Formula	Symmetry	Case	lab value	Functional	Remark	Result
orthorhombic Co4La2Ge3As	Amm2	on the lattice of La2Co4Sb3As	-	GGA-PBEsol	-	net magnetic moment 0.29 μB/atom
tetragonal B2NP	P-4m2	at 4 GPa	-	r²SCAN	without LO-TO splitting	highest zone-center phonon frequency 1003 cm-1
n = 2 Ruddlesden–Popper Ti2Sr3O7	-	-1.6% biaxial strain in the (001) plane	unstrained Ti2Sr3O7 (I4/mmm): static permittivity = 58 (ceramic, microwave frequency)	GGA-PBEsol	-	static dielectric constant 64.0
orthorhombic LaIBr2	Cmc2_1	-	-	rVV10	-	theoretical band gap 2.40 eV
wurtzite ZnSe	P63mc	+1% biaxial strain in the (11-20) plane	unstrained ZnSe (P63mc): volume = 22.39 Å³/atom (diffraction)	Stillinger-Weber (force field)	-	volume 23.0 Å³/atom
orthorhombic Ga3Ir3TiHf2Mg3	Imm2	+2.4% biaxial strain in the (001) plane	-	GGA-PBEsol	doubtful	mean electronic relative permittivity 20.50; long-wavelength refractive index (mean over directions) 4.528
D03 Fe3Ge	-	-	saturation moment per atom = 1.323 μB (saturation magnetisation)	r²SCAN	-	net magnetic moment 1.79 μB/atom
monoclinic Ag3CuNa2Cl6	C2	-	-	HSE	doubtful: it includes the strain energy of another functional's geometry	energy of mixing from CuAgCl2 and NaAgCl2 in the P-4m2 structure -1.033 meV/atom
tetragonal cadmium diarsenide	I4_122	-	-	HSE	-	volume 25.5 Å³/atom
trigonal Nb2WTa2C5	P3m1	-	-	GGA-PBEsol	-	volume 11.1 Å³/atom
monoclinic MoTa2CB2	Pm	-	-	PBEsol+DMFT	-	largest lasting moment of a d shell in the paramagnet 0.000 μB; largest instantaneous moment of a d shell 1.721 μB; mass enhancement of the quasiparticles 1.029
trigonal W2InLuO8	P-3m1	-	-	PET-MAD-S 1.6 (machine-learned potential)	-	shear modulus (Hill average) 13.90 GPa; Young's modulus (Hill average) 36.42 GPa; elastic constant C11 70.65 GPa; elastic constant C12 35.01 GPa; elastic constant C13 16.47 GPa; elastic constant C33 36.08 GPa
TiRh2Al3	Pm	-	-	LDA	-	formation energy -0.66 eV/atom
Be2Si2Bi3Sb	C2	-	-	SevenNet-l3i5 (machine-learned potential)	-	lowest optical phonon at the zone centre (negative if imaginary) 57.26 cm⁻¹
Li3PS4	P-43m	-	-	GGA-PBEsol	without LO-TO splitting	highest zone-center phonon frequency 528 cm-1
tetragonal Mg4CsPAs2	P4/mmm	-	-	GGA-PBEsol	-	formation energy -0.66 eV/atom